Computed values

Within GGA-PBE, Ba3HfZr2O9 (space group Cmmm) is found to have a calculated band gap of 3.28 eV. Within SCAN, NaLiSn₄As₄ (space group P2/m, #10) is found to have a calculated band gap of 0.00 eV. Within HSE06@PBE, NaTaSO₂ (space group P4/mmm, #123) ((110) in-plane biaxial strain of +2%, no out-of-plane cell relaxation) is found to have a calculated band gap of 2.50 eV. Experimentally, unstrained Ti3Al (P63/mmc) has a band gap of 0 eV (metallic, no gap). alpha2-trititanium aluminide (uniaxial [0001] strain of +0.5%) was studied in GGA-PBE, where its calculated band gap equals 0.00 eV. Within revTPSS, LaAlSi (space group I41md) is found to have a calculated band gap of 0.00 eV. A freestanding sheet of ordered SnS₁.₅Te₀.₅ (using the W₂S₃Te cell parameters) was studied in HSE (remark: doubtful: the cells may differ in a second way, such as a distortion that only some of them made, so their differences needn't come from the stated change), where its calculated band gap equals 0.00 eV. Experiment gives Bi2Te3 (R-3m) a band gap of 0.13 eV (tetradymite-type, 300 K). Bi₂Te₃ (bismuth telluride) (space group R3̄m, #166) was studied in PBE+D3(BJ), where its calculated band gap equals 0.24 eV. Within GGA-PBE, B₂NP (space group R3m, #160) (uniaxial strain ∥ [0001]: +2.4%, transverse dimensions constant) (remark: doubtful: so small a gap may close between the k-points) is found to have a calculated band gap of 0.06 eV. Within GGA-PBE, TaVSe5 (space group Pm) (at 3 GPa) is found to have a calculated band gap of 0.00 eV. Measurements on GaN (F-43m) find a band gap of 3.3 eV (zincblende, 0 K, direct). Within GW (G0W0 from PBE), zinc-blende gallium nitride (space group F4̄3m, #216) is found to have a calculated band gap of 2.42 eV. NiCuZn₂ (space group Pmmm, #47) (+2.4% biaxial strain parallel to (010)) was studied in GGA-PBE, where its calculated band gap equals 0.00 eV. Within GGA-PBEsol, ScAl₃O₆ (space group R3, #146) ((0001) in-plane biaxial strain of -1.5%, no out-of-plane cell relaxation) is found to have a calculated band gap of 5.26 eV. MoSeTe (space group P21/m) was studied in LDA, where its calculated band gap equals 0.00 eV. VWN₂ (space group Imm2, #44) (+1% biaxial strain parallel to (010)) was studied in GGA-PBEsol, where its calculated band gap equals 0.00 eV. Sn₂HfRuO₆ (space group Fm3̄m, #225) (using the Pb₂HfRuO₆ cell parameters) was studied in GGA-PBEsol, where its calculated band gap equals 0.00 eV. Within HSEsol, Cu₂InGaO₄ (space group P3̄m1, #164) is found to have a calculated band gap of 1.83 eV. Sn2SeH2 (space group C2/m) was studied in HSE06@PBE, where its calculated band gap equals 0.90 eV. Ni₅Te₈ (space group P3̄m1, #164) was studied in GGA-PBE, where its calculated band gap equals 0.00 eV. LaLuTi₂O₆ (space group I4̄2m, #121) was studied in AM05, where its calculated band gap equals 0.00 eV. Within r²SCAN+D3(BJ), CsHgIBr₂ (space group P4/mmm, #123) is found to have a calculated band gap of 0.00 eV. Within HSE06@PBE, a freestanding sheet of Bi₃SbTe₆ (uniaxial strain εxx = +1.2%, x ∥ shortest lattice vector) is found to have a calculated band gap of 1.21 eV. Measurements on CrTe (B8_1 (NiAs type), P63/mmc) find a band gap of 0 eV (metallic, no gap). NiAs-type chromium monotelluride (magnetic ordering: ferromagnetic) was studied in GGA-PBE, where its calculated band gap equals 0.00 eV. BaSrCd₄As₄ (space group P3̄m1, #164) (external pressure of 2 GPa) was studied in r²SCAN, where its calculated band gap equals 0.76 eV. In the lab, SiC (F-43m) shows a band gap of 2.4 eV (3C, indirect, low temperature). Within GGA-PBE, zinc-blende silicon carbide is found to have a calculated band gap of 1.37 eV. Within GGA-PBEsol, a freestanding sheet of BN (boron nitride) is found to have a calculated band gap of 4.65 eV. As measured, Cd0.5Zn0.5S0.5Se0.5 (wurtzite, P63mc) has a band gap of 2.45 eV (film, 300 K, optical transmission). CdZnSSe (space group P3m1, #156) ((0001) in-plane biaxial strain of +2%, no out-of-plane cell relaxation) was studied in HSE06@PBE, where its calculated band gap equals 1.41 eV. In the lab, Cs (Im-3m) shows a band gap of 0 eV (bcc, a metal, no gap). Cs (cesium) (space group Im3̄m, #229) was studied in r²SCAN+rVV10, where its calculated band gap equals 0.00 eV. Within revPBE+D3(BJ), GaBNP (space group P-6m2) (remark: doubtful: the gap is so narrow that the bands may be crossed or inverted) is found to have a calculated band gap of 0.05 eV. Measurements on unstrained TiSi (Pnma) find a band gap of 0 eV (metallic, no gap). FeB-type titanium monosilicide (uniaxial [001] strain of +2.4%) was studied in vdW-DF-C09, where its calculated band gap equals 0.00 eV. Within LDA, ordered ZnS₀.₈Te₀.₂ (space group R3̄m, #166) is found to have a calculated band gap of 0.00 eV. Within GGA-PBE, Rb₄Cd₂CS₂ (space group P4/mmm, #123) (external pressure of 1.5 GPa) is found to have a calculated band gap of 0.00 eV. In experiments on Hf0.5Ti0.5O2 (orthorhombic, Pbcn), the optical gap is 3.42 eV (film, annealed, indirect allowed transition, XPS Hf:Ti 0.38:0.62, optical absorption). ordered Hf₀.₅Ti₀.₅O₂ (space group I4̄m2, #119) was studied in PBE0, where its calculated band gap equals 4.61 eV.